r²SCAN run on orthorhombic AgCd2BS4 (space group Pmn2_1) finished: volume = 20.6 Å³/atom
r²SCAN run on cubic La3SnO (space group Pm-3m) finished: volume = 25.9 Å³/atom
r²SCAN run on tetragonal Th2N2Te (space group I4/mmm) finished: volume = 22.2 Å³/atom; vs lab value: volume = 21.81 Å³/atom (diffraction)
r²SCAN run on tetragonal Ti3NbIr2 (space group P4mm) finished: volume = 15.7 Å³/atom
r²SCAN+rVV10 run on CsPrS2 (space group P63/mmc) finished: volume = 31.3 Å³/atom
r²SCAN run on monoclinic HfTi4N4 (space group C2/m) finished: volume = 11.1 Å³/atom
r²SCAN run on orthorhombic RbGd2CuSe4 (space group Cmcm) finished: volume = 26.9 Å³/atom; vs lab value: volume = 26.63 Å³/atom (diffraction)
HSE06 run on monoclinic In2HfS3 (space group P2_1/m) finished: volume = 26.1 Å³/atom